NiIrGa (space group C2/m); r2SCAN; formation enthalpy: -0.3 eV per atom
Ba8Ti3Nb4O24 (space group #156); HSE06; calculated electronic band gap: 3.6 eV
Ca2NiO3Br (space group #129); r2SCAN+U+rVV10; barrier height for layer gliding: 5.98 meV Å⁻²; interlayer slip barrier (harder-to-shear interface if there are two): 5.98 meV Å⁻²
NiTe (space group #166); r2SCAN+rVV10; density: 7.84 g/cm^3; energy relative to competing phases: 63 meV per atom; cohesive energy (E_coh): 3.85 eV per atom; D(E_F): 0.51 per eV per atom; vs measured: NiTe (P63/mmc): cohesive energy 660 kJ/mol (heats of formation); NiTe (imgreite, P63/mmc): density 8.47 g/cm³ (calculated from X-ray cell)
Al3AsTe3 (space group #8); r2SCAN+rVV10; modulus of elasticity in shear: 27 GPa; Young's modulus: 66 GPa
Bi2O2(SO4) (space group #15); r2SCAN+rVV10; modulus of elasticity in shear: 44 GPa; Young's modulus: 116 GPa
Mg2CdS3 (space group #43); HSE06; calculated minimum direct band gap: 3.57 eV
NaLa(CO3)2 (space group #26); HSE06; volume: 13 Å³ per atom
ordered Mg0.2Hg0.8Te (space group #82); r2SCAN; volume: 35 Å³ per atom
MnGa7Mo8O32 (space group #42); r2SCAN+U; density: 5.93 g/cm^3; energy relative to competing phases: 32 meV per atom
Ti3Rh2Cd3 (space group #123); r2SCAN; B_0: 109 GPa
BaPbGeO4 (space group #19); r2SCAN; density: 6.53 g/cm^3; energy relative to competing phases: -3 meV per atom; cohesive energy (E_coh): 5.02 eV per atom
TiFe2Al5 (space group #139), neutral vacant titanium site; r2SCAN; M_tot(with vacancy) − M_tot(pristine): 0.81 μ_B
C6H9AsO6 (space group #161); r2SCAN; volume: 11 Å³ per atom; vs measured: volume 11.02 Å³/atom (diffraction)
Tl2Cu2SnTe4 (space group #42); the study of doping limits (r2SCAN+rVV10, against HSE06's band edges); n-type doping limit (E_CBM − E_F): 0.18 eV; Fermi-level limit for hole doping, measured upward from the top of the valence band: 0.31 eV; lower of the n-type and p-type doping limits: 0.18 eV
Ca3MoO6 (space group R-3); HSE06; calculated electronic band gap: 4.1 eV
WC-type OsB(30-31) surface; r2SCAN; surface energy γ: 3.4 J/m^2
Cu2ZnSiTe2S2 (space group #42); r2SCAN; density: 5.09 g/cm^3; energy relative to competing phases: 82 meV per atom; cohesive energy (E_coh): 3.42 eV per atom
Sn3WO6 (space group #15); r2SCAN; net magnetization: 0.0 μB per atom
Na2MgCl4 (space group #55); r2SCAN+rVV10; net magnetization: 0.0 μB per atom
GdCuSi2 (space group #63); r2SCAN; volume: 17 Å³ per atom
RuRh2 (space group I4/mmm), (103) surface; r2SCAN; E_vac − E_F: 5.1 eV
La3In2(013) surface (space group #71); r2SCAN; surface energy γ: 0.8 J/m^2
Sc6WO12 (space group #148); r2SCAN+rVV10; calculated electronic band gap: 3.6 eV
Mg8Sn8Sb15P (space group C2); r2SCAN, from the elastic constants; compressional wave speed in the polycrystal: 3.81 km s⁻¹; shear-wave speed in the polycrystal: 2.03 km s⁻¹; θ_D from the elastic constants C_ij: 207 K
CaCuP (space group #194); r2SCAN; modulus of elasticity in shear: 57 GPa; Young's modulus: 138 GPa
Ba(BrO3)2 (space group #43); r2SCAN+rVV10; formation enthalpy: -0.8 eV per atom; vs measured: Ba(BrO3)2 (phase not stated): formation enthalpy -752.66 kJ/mol (298 K)
Ba2HfO4 (space group #139); r2SCAN+rVV10; modulus of elasticity in shear: 63 GPa; Young's modulus: 162 GPa
Cs2RbAs2Cl9 (space group #164); r2SCAN+rVV10; area fraction of {0001} facets in the Wulff shape: 32.8 %
BiGeTe3 (space group #148); HSE06; calculated minimum direct band gap: 1.01 eV; calculated E_g (with SOC): 0.34 eV
CdCN2 (space group #166); derived from HSE06, and from the study of doping limits (r2SCAN, against HSE06's band edges); Fermi energy range ΔE_F between the two doping limits: 2.06 eV
Bi2Ga2Te5 (space group P-3m1), (0001) surface; rev-vdW-DF2; E_vac − E_F: 4.9 eV